DFT results

lithium perchlorate [Pnma] / PBEsol / b lattice parameter 6.859 Å / unit-cell edge length c 4.864 Å [experiment: a = 8.657, b = 6.913, c = 4.832 Å (diffraction, on the paper's own axes)]
indium(I) iodide [Cmcm] / r2SCAN / b lattice parameter 12.875 Å [experiment: a = 4.75, b = 12.76, c = 4.91 Å (diffraction, on the paper's own axes)]
alpha-beryllium chloride [Ibam] / r2SCAN / b lattice parameter 10.058 Å / unit-cell edge length c 5.237 Å [experiment: a = 5.285, b = 9.807, c = 5.227 Å (diffraction, on the paper's own axes)]
Li$_{2}$WO$_{3}$(TeO$_{3}$) [P2$_{1}$/c] / PBE / b lattice parameter 13.284 Å / unit-cell edge length c 8.609 Å / ∠(a, c) 125.00 degrees
lithium trihydrogen selenite [Pc] / PBEsol / b lattice parameter 7.897 Å / unit-cell edge length c 6.989 Å / ∠(a, c) 122.41 degrees
RbCuZrS$_{3}$ [Cmcm] / r2SCAN / b lattice parameter 14.745 Å / unit-cell edge length c 9.825 Å [experiment: b = 14.621 Å (single crystal, 293 K, single-crystal X-ray diffraction, on the paper's own axes)]
perite PbBiO$_{2}$Cl / r2SCAN / b lattice parameter 12.513 Å / unit-cell edge length c 5.595 Å [experiment: a = 5.627, b = 12.425, c = 5.575 Å (diffraction, on the paper's own axes)]
orthorhombic yttrium orthoferrite / r2SCAN / b lattice parameter 7.599 Å [experiment: a = 5.591, b = 7.604, c = 5.282 Å (powder XRD, on the paper's own axes)]
tantalum nickel sulfide [Cmcm] / r2SCAN / b lattice parameter 12.745 Å / unit-cell edge length c 15.165 Å [experiment: a = 3.415, b = 12.146, c = 15.097 Å (orthorhombic, earlier experimental structure determination, on the paper's own axes)]
K$_{3}$Ta$_{2}$AsS$_{11}$ [Cc] / PBE / b lattice parameter 13.006 Å / unit-cell edge length c 9.720 Å / ∠(a, c) 98.91 degrees
Rh$_{2}$Si [Pnma] / PBE / b lattice parameter 3.956 Å / unit-cell edge length c 7.430 Å [experiment: a = 5.41, b = 3.93, c = 7.38 Å (X-ray diffraction, on the paper's own axes)]
CrCl3 [C2/m] / PBEsol / b lattice parameter 10.277 Å / unit-cell edge length c 6.429 Å / ∠(a, c) 106.83 degrees [experiment: a = 5.958, b = 10.333, c = 6.11 Å (powder X-ray diffraction with Si standard, on the paper's own axes)]